| Compound | Space group | Case | Method | Result | expt. |
|---|---|---|---|---|---|
| Zn5S3Se2 | #8 | Ga(Zn) (site 3 of 5), 10% Ga | DFT-PBE | lattice parameter a 13.15 Å; b 3.975 Å; c lattice constant 9.683 Å; average distance from the impurity site to the 4 nearest atoms 2.497 Å; relative variation of the volume per atom 2.435 % | - |
| Mo2S3Se | #8 | 2D sheet, 2 layers | HSE06@PBE | theoretical bandgap energy 1.60 eV | Mo2S3Se (alloy, P63/mmc): optical gap = 1.79 eV (1 layer, photoluminescence) |